Relaxed structures from a DFT study of Fe on Al's site in AlP (F-43m); neutral

They can include metastable forms, forms that only their symmetry keeps from distorting, and reference structures, such as a clean host or a free molecule. Many lattices were held, and may come from another functional.

A supercell with the defect (31 Al, 1 Fe and 32 P atoms, net moment 5 μB), relaxed in r2SCAN:
64
Lattice="0 10.945 0 -10.945 0 0 0 0 10.945" pbc="T T T"
Al -5.472 0 0
Fe 0.001 -0.001 -0.001
Al -2.732 2.733 0
Al -5.472 5.473 0
Al 0 5.473 0
Al -8.212 8.213 0.001
P -9.588 1.357 1.358
P -4.105 1.367 1.368
P -6.843 4.102 1.368
P -1.368 4.104 1.368
P -9.578 6.84 1.368
P -4.104 6.841 1.368
P -6.841 9.577 1.368
P -1.358 9.587 1.358
Al -8.212 0 2.732
Al -2.732 0.002 2.732
Al -5.472 2.736 2.735
Al 0 2.733 2.732
Al -8.209 5.473 2.735
Al -2.735 5.473 2.735
Al -10.943 8.213 2.732
Al -5.472 8.21 2.735
P -6.842 1.367 4.104
P -1.368 1.367 4.105
P -9.578 4.102 4.103
P -4.105 4.104 4.105
P -6.841 6.84 4.105
P -1.368 6.841 4.104
P -9.578 9.577 4.105
P -4.103 9.577 4.103
Al -5.472 0 5.472
Al 0 0 5.472
Al -8.209 2.736 5.472
Al -2.735 2.736 5.472
Al -5.472 5.473 5.472
Al 0 5.473 5.472
Al -8.209 8.21 5.472
Al -2.735 8.21 5.472
P -9.578 1.367 6.841
P -4.104 1.367 6.842
P -6.841 4.104 6.841
P -1.368 4.102 6.843
P -9.578 6.841 6.842
P -4.105 6.84 6.841
P -6.842 9.577 6.842
P -1.368 9.577 6.841
Al -8.212 0.002 8.212
Al -2.732 0 8.212
Al -10.944 2.733 8.212
Al -5.472 2.736 8.209
Al -8.209 5.473 8.209
Al -2.735 5.473 8.209
Al -5.472 8.21 8.209
Al -0.001 8.213 8.212
P -6.841 1.367 9.578
P -1.358 1.357 9.588
P -9.578 4.104 9.578
P -4.103 4.102 9.578
P -6.842 6.841 9.578
P -1.368 6.84 9.578
P -9.588 9.587 9.588
P -4.105 9.577 9.578
Al -8.212 2.733 10.944
Al -2.732 8.213 10.943

A supercell with the defect (107 Al, 1 Fe and 108 P atoms, net moment 5 μB), relaxed in r2SCAN:
216
Lattice="0 16.4175 0 -16.4175 0 0 0 0 16.4175" pbc="T T T"
Al -10.945 0 0
Al -5.472 0 0
Fe 0.001 0.001 -0.001
Al -13.686 2.732 0
Al -8.209 2.736 0
Al -2.732 2.732 0.001
Al -10.946 5.472 0
Al -5.472 5.472 0.001
Al 0 5.473 0
Al -13.681 8.209 0
Al -8.209 8.209 0
Al -2.736 8.209 0
Al -10.946 10.946 0.001
Al -5.471 10.946 0
Al 0 10.945 0
Al -13.686 13.685 0.001
Al -8.209 13.682 0
Al -2.731 13.686 -0.001
P -15.06 1.357 1.358
P -9.577 1.368 1.368
P -4.104 1.367 1.368
P -12.315 4.102 1.367
P -6.841 4.104 1.368
P -1.368 4.104 1.368
P -15.05 6.841 1.368
P -9.577 6.84 1.368
P -4.104 6.84 1.368
P -12.314 9.577 1.368
P -6.84 9.578 1.368
P -1.368 9.577 1.368
P -15.05 12.313 1.368
P -9.577 12.313 1.368
P -4.102 12.315 1.367
P -12.313 15.05 1.368
P -6.841 15.049 1.368
P -1.356 15.062 1.356
Al -13.686 -0.001 2.732
Al -8.209 0 2.736
Al -2.731 0.001 2.731
Al -10.946 2.736 2.735
Al -5.472 2.736 2.736
Al -0.001 2.732 2.732
Al -13.682 5.471 2.735
Al -8.209 5.472 2.736
Al -2.736 5.472 2.736
Al -10.945 8.209 2.736
Al -5.472 8.209 2.736
Al 0 8.209 2.736
Al -13.682 10.946 2.736
Al -8.208 10.945 2.736
Al -2.735 10.946 2.735
Al -10.945 13.682 2.736
Al -5.471 13.682 2.735
Al 0.001 13.686 2.731
P -12.315 1.367 4.103
P -6.841 1.368 4.104
P -1.368 1.367 4.104
P -15.05 4.102 4.103
P -9.578 4.104 4.104
P -4.104 4.104 4.104
P -12.314 6.84 4.104
P -6.841 6.841 4.104
P -1.368 6.84 4.104
P -15.049 9.577 4.104
P -9.577 9.577 4.104
P -4.104 9.578 4.104
P -12.314 12.313 4.104
P -6.84 12.314 4.104
P -1.367 12.315 4.102
P -15.05 15.05 4.104
P -9.577 15.049 4.104
P -4.102 15.05 4.102
Al -10.946 -0.001 5.472
Al -5.471 0 5.471
Al 0 0 5.472
Al -13.682 2.736 5.471
Al -8.209 2.736 5.472
Al -2.736 2.736 5.472
Al -10.945 5.472 5.472
Al -5.472 5.472 5.472
Al -0.001 5.472 5.472
Al -13.681 8.209 5.472
Al -8.209 8.209 5.472
Al -2.736 8.209 5.472
Al -10.945 10.945 5.472
Al -5.472 10.945 5.472
Al 0 10.946 5.471
Al -13.682 13.682 5.472
Al -8.208 13.681 5.472
Al -2.735 13.682 5.471
P -15.05 1.368 6.841
P -9.577 1.368 6.84
P -4.104 1.368 6.841
P -12.314 4.104 6.84
P -6.841 4.104 6.841
P -1.368 4.104 6.841
P -15.05 6.84 6.84
P -9.577 6.84 6.841
P -4.104 6.841 6.841
P -12.313 9.577 6.841
P -6.841 9.577 6.841
P -1.368 9.578 6.84
P -15.049 12.313 6.841
P -9.577 12.313 6.841
P -4.104 12.314 6.84
P -12.314 15.049 6.841
P -6.84 15.05 6.84
P -1.368 15.049 6.841
Al -13.681 0 8.209
Al -8.209 0 8.209
Al -2.736 0 8.209
Al -10.945 2.736 8.209
Al -5.472 2.736 8.209
Al 0 2.736 8.209
Al -13.681 5.472 8.209
Al -8.209 5.472 8.209
Al -2.736 5.472 8.209
Al -10.945 8.209 8.209
Al -5.472 8.209 8.209
Al 0 8.209 8.209
Al -13.681 10.945 8.209
Al -8.209 10.945 8.209
Al -2.736 10.945 8.208
Al -10.945 13.681 8.209
Al -5.472 13.681 8.208
Al 0 13.682 8.209
P -12.314 1.368 9.577
P -6.84 1.368 9.577
P -1.368 1.368 9.577
P -15.049 4.104 9.577
P -9.577 4.104 9.577
P -4.104 4.104 9.578
P -12.313 6.84 9.577
P -6.841 6.84 9.577
P -1.368 6.84 9.577
P -15.05 9.577 9.577
P -9.577 9.577 9.577
P -4.104 9.577 9.577
P -12.314 12.314 9.578
P -6.841 12.313 9.577
P -1.368 12.313 9.577
P -15.05 15.049 9.577
P -9.577 15.05 9.577
P -4.104 15.049 9.577
Al -10.946 0 10.946
Al -5.472 -0.001 10.946
Al 0 0 10.945
Al -13.682 2.736 10.946
Al -8.209 2.736 10.945
Al -2.735 2.736 10.946
Al -10.945 5.472 10.945
Al -5.472 5.472 10.945
Al 0 5.472 10.946
Al -13.681 8.209 10.945
Al -8.209 8.209 10.945
Al -2.736 8.209 10.945
Al -10.945 10.945 10.945
Al -5.472 10.945 10.945
Al -0.001 10.946 10.946
Al -13.682 13.682 10.946
Al -8.209 13.681 10.945
Al -2.736 13.682 10.945
P -15.05 1.367 12.314
P -9.577 1.368 12.314
P -4.103 1.367 12.315
P -12.314 4.104 12.314
P -6.84 4.104 12.314
P -1.367 4.102 12.315
P -15.049 6.84 12.314
P -9.577 6.84 12.313
P -4.104 6.84 12.314
P -12.314 9.577 12.314
P -6.841 9.577 12.313
P -1.368 9.577 12.314
P -15.05 12.315 12.315
P -9.578 12.314 12.314
P -4.104 12.313 12.314
P -6.841 15.049 12.314
P -1.368 15.05 12.313
P -12.315 15.05 12.315
Al -13.686 0 13.686
Al -8.209 0 13.681
Al -2.732 -0.001 13.686
Al -10.946 2.736 13.682
Al -5.471 2.736 13.682
Al 0 2.732 13.686
Al -13.682 5.472 13.682
Al -8.209 5.472 13.681
Al -2.735 5.471 13.682
Al -10.945 8.209 13.681
Al -5.472 8.209 13.681
Al 0 8.209 13.681
Al -13.682 10.946 13.682
Al -8.209 10.945 13.681
Al -2.736 10.946 13.682
Al -10.946 13.682 13.682
Al -5.472 13.682 13.682
Al -0.001 13.685 13.686
P -6.841 1.368 15.05
P -9.577 4.104 15.049
P -12.314 6.84 15.049
P -6.84 6.84 15.05
P -1.368 6.841 15.05
P -15.05 9.577 15.05
P -9.577 9.577 15.05
P -4.104 9.577 15.049
P -6.841 12.313 15.049
P -9.577 15.049 15.05
P -12.314 1.367 15.05
P -1.358 1.357 15.06
P -15.05 4.104 15.05
P -4.103 4.102 15.05
P -12.315 12.315 15.05
P -1.368 12.313 15.05
P -4.104 15.05 15.05
P -15.06 15.059 15.06

A supercell with the defect (31 Al, 1 Fe and 32 P atoms, net moment 5 μB), relaxed in HSE06 with r2SCAN's correction to the forces for the k-mesh:
64
Lattice="0 10.9393 0 -10.9393 0 0 0 0 10.9393" pbc="T T T"
Al -5.469 0 0
Al -2.733 2.734 0.001
Al 0 5.47 0
Al -8.205 8.206 0.001
Al -2.734 8.205 0
Fe 0 10.938 0
P -9.574 1.365 1.363
P -4.103 1.366 1.368
P -6.838 4.102 1.368
P -1.368 4.102 1.368
P -9.573 6.837 1.368
P -4.104 6.836 1.368
P -6.837 9.572 1.368
P -1.368 9.571 1.368
Al -8.205 -0.001 2.733
Al -2.734 0.001 2.734
Al -5.469 2.735 2.734
Al -0.001 2.734 2.733
Al -8.204 5.47 2.734
Al -2.734 5.47 2.734
Al -5.469 8.205 2.734
Al 0 8.205 2.734
P -6.838 1.367 4.102
P -1.368 1.366 4.103
P -9.573 4.101 4.102
P -4.103 4.101 4.103
P -6.838 6.837 4.103
P -1.368 6.835 4.104
P -9.573 9.571 4.103
P -4.104 9.571 4.104
Al -5.469 0.001 5.469
Al 0 0 5.469
Al -8.204 2.736 5.468
Al -2.734 2.735 5.469
Al -10.938 5.47 5.469
Al -5.469 5.47 5.469
Al -8.205 8.206 5.469
Al -2.734 8.205 5.469
P -9.572 1.367 6.836
P -4.102 1.367 6.838
P -6.838 4.102 6.838
P -1.368 4.102 6.838
P -9.573 6.837 6.838
P -4.103 6.837 6.838
P -6.838 9.572 6.838
P -1.368 9.572 6.837
Al -8.204 0.003 8.204
Al -2.733 -0.001 8.206
Al -10.936 2.735 8.204
Al -5.468 2.736 8.204
Al -8.204 5.471 8.204
Al -2.734 5.47 8.204
Al -5.469 8.206 8.205
Al -0.001 8.206 8.205
P -6.836 1.367 9.572
P -1.363 1.365 9.574
P -9.572 4.103 9.572
P -4.102 4.101 9.573
P -6.838 6.837 9.573
P -1.368 6.837 9.573
P -9.574 9.575 9.574
P -4.103 9.571 9.573
Al -8.204 2.735 10.936
Al -5.469 5.47 10.938

A supercell with the defect (31 Al, 1 Fe and 32 P atoms, net moment 5 μB), relaxed in PBEsol with r2SCAN's correction to the forces for the k-mesh:
64
Lattice="0 10.9427 0 -10.9427 0 0 0 0 10.9427" pbc="T T T"
Al -5.471 0.001 -0.001
Al -8.218 2.725 0.003
Al -5.471 5.471 0
Al 0.001 5.471 -0.001
Al -2.724 8.219 0
P -9.61 1.333 1.338
P -1.328 9.614 1.328
P -4.102 1.366 1.366
P -6.844 4.099 1.368
P -1.367 4.101 1.367
P -9.576 6.84 1.367
P -4.099 6.844 1.366
P -6.842 9.576 1.367
Al -8.216 0.003 2.726
Al -2.724 0 2.724
Al -10.94 2.727 2.726
Al -5.471 2.735 2.735
Al -8.208 5.472 2.735
Al -2.734 5.472 2.734
Al -5.471 8.209 2.734
Al 0 8.219 2.724
P -6.843 1.366 4.102
P -1.367 1.366 4.102
P -9.576 4.1 4.101
P -4.104 4.103 4.104
P -6.84 6.839 4.104
P -1.366 6.844 4.099
P -9.576 9.576 4.102
P -4.099 9.576 4.099
Al -5.471 0 5.471
Al 0.001 0.001 5.471
Al -8.208 2.734 5.473
Al -2.735 2.735 5.471
Al -5.471 5.472 5.471
Al 0 5.471 5.471
Al -8.208 8.208 5.471
Al -2.734 8.209 5.471
P -9.577 1.366 6.843
P -4.101 1.366 6.843
P -6.84 4.103 6.84
P -1.368 4.099 6.844
P -9.576 6.841 6.843
P -4.104 6.839 6.84
P -6.843 9.575 6.843
P -1.367 9.576 6.842
Al -2.726 0.003 8.216
Al -5.472 2.734 8.208
Al -0.003 2.724 8.218
Al -8.208 5.47 8.208
Al -2.735 5.472 8.208
Al -10.94 8.216 8.216
Al -5.471 8.208 8.208
Al -8.218 10.94 8.218
P -1.337 1.332 9.61
P -6.843 1.366 9.577
P -9.577 4.1 9.577
P -4.101 4.1 9.576
P -6.843 6.841 9.576
P -1.367 6.84 9.576
P -9.609 9.604 9.609
P -4.102 9.576 9.576
Fe -10.938 0.003 10.939
Al -2.726 2.727 10.94
Al -8.216 8.216 10.94
